Calculated properties

Crystal & Symmetry & Case & Theory & Remark & Result & measured \\
\hline
2H-SnS2 & P-3m1 & - & MS2 & - & computed band gap 1.94 eV & band gap 2.22 eV (single crystal, n-type, grown by chlorine vapor transport) \\
rhombohedral In(OH)3 & R-3 & - & AM05 & - & lattice constant a 11.261 Å; lattice constant c 6.836 Å & - \\
BaMn2As2 & I4/mmm & - & MS2 & - & spin moment of Mn 3.72 μB & ordered moment 3.9 μB (ThCr2Si2 type, for Mn) \\
tetragonal Mn2Sb & P4/nmm & - & DFT (PBE) & - & lattice constant a 3.931 Å; lattice constant c 6.430 Å & a = 4.086, c = 6.57 Å (Cu2Sb type) \\
Rh2Si & Pnma & - & LAK & - & net magnetic moment 0.00 μB per atom & - \\
orthorhombic GdScS3 & Pnma & - & r2SCAN meta-GGA & - & computed band gap 2.10 eV & band gap 2.1 eV (optical band gap) \\
powellite (CaMoO4) & - & - & HSE06 hybrid DFT & the highest of several in any direction & LO phonon at Γ 943 cm⁻¹ & - \\
Pb2MnO4 & P-421c & - & SCAN & - & volume 15.1 Å³ per atom & volume 14.98 Å³/atom (diffraction) \\
α-CoI2 & - & - & BLYP & it relaxed far from the starting structure & volume 56.6 Å³ per atom & - \\
cubic SrF2 & Fm-3m & - & PBE0 & - & volume 16.3 Å³ per atom & volume 15.54 Å³/atom (diffraction) \\
L12 CoPt3 & - & - & RPBE & - & bulk modulus 213 GPa & - \\
tetragonal CsPb2Br5 & - & - & HSEsol & - & computed least direct gap 4.09 eV & - \\
corundum-type Ti2O3 & R-3c & - & LAK & - & volume 10.6 Å³ per atom & volume 10.44 Å³/atom (diffraction) \\
scheelite-type CaWO4 & - & with r2SCAN cell and atomic positions & RPA & - & cohesive energy 6.09 eV per atom & - \\
scheelite-type KIO4 & - & - & r2SCANh & - & electronic permittivity 2.56 & - \\
trigonal Rb3Sb2Br9 & P-3m1 & r2SCAN+rVV10 optimized structure & HSE06 hybrid DFT & - & computed band gap 2.33 eV & optical gap 2.48 eV \\